Computed values

MACE-MPA-0+D3(BJ) (machine-learned potential) predicts that ScAlO3 [P6_3/mmc, no. 194] has a mean atomic volume of 10 Å³ per atom. When ScAlO3 (Pnma) is measured, the volume is 9.30 Å³/atom (diffraction).

Stillinger-Weber (force field) gives ordered CdS0.6Se0.4 [R3m, no. 160] ((0001)-plane biaxial strain: +2%) a strain energy per atom of 8.006 meV/atom and a mean in-plane stress σ∥ (positive = tensile) of 2.406 GPa.

PET-MAD-S 1.6 (machine-learned potential) predicts that hexagonal BaTiO3 [P63/mmc] (+1% uniaxial strain along [1-100]) has a strain energy per atom of 0.934 meV/atom and a uniaxial tensile stress (negative in compression) of 2.244 GPa.

PBE+D3(BJ) predicts that NbSn2S3Se3 [P3m1, no. 156] ((0001)-plane biaxial strain: -1.5%) has a unit-cell edge length a of 3.569 Å, a c-axis length of 17.82 Å, a density of 5.604 g/cc, an average nearest-neighbor distance ⟨dNN⟩ of 2.589 Å, a minimum distance from Sn to its nearest neighbors of 2.557 Å and a maximum first-shell Sn–neighbour separation r_max of 2.653 Å.

GGA-PBEsol gives B2 MgLa [Pm-3m, no. 221] an elastic stiffness c44 of 39.34 GPa, a Poisson's ratio from the Hill-averaged bulk and shear moduli of 0.253, an isotropic aggregate VP of 3.801 km s⁻¹, a transverse sound velocity vt of the polycrystalline aggregate of 2.186 km s⁻¹ and a Debye temperature ΘD from the average sound velocity of 232.9 K.

GGA-PBE predicts that SrFBr [P6_3/mmc, no. 194] has a min. optical phonon freq. at Γ (imag. as negative) of 60.53 cm⁻¹.

r²SCAN predicts that Pd4Se [P-42_1c, no. 114] ([001] axis strained uniaxially by +1%) has an average Poisson strain of -0.404 %.

PET-OMAD-S (machine-learned potential) predicts that TiN ([110] axis strained uniaxially by +1%) has a min. optical phonon freq. at Γ (imag. as negative) of 526.6 cm⁻¹.

GGA-PBE predicts that a nanosheet of CoCl2 (in-plane strain: +2.4%, biaxial) has a magnetic moment per atom of 1.0 μB/atom.

GGA-PBEsol predicts that Ga2PBr [P4/mmm, no. 123] has a density of 5.331 g/cc, an average nearest-neighbor distance ⟨dNN⟩ of 2.943 Å, a unit-cell edge length a of 4.957 Å, a c-axis length of 3.173 Å and an average nearest-neighbor distance at the 8-coordinate Ga site of 2.943 Å.

EAM (force field) predicts that Mo6PtAl [Pm-3] (-3% uniaxial strain along [110]) has a strain energy per atom of 11.56 meV/atom and a uniaxial tensile stress (negative in compression) of -7.484 GPa.

GGA-PBE predicts that Te2MoO9 [Cmmm, no. 65] (at a pressure of 5 GPa) has a mean atomic volume of 14 Å³ per atom.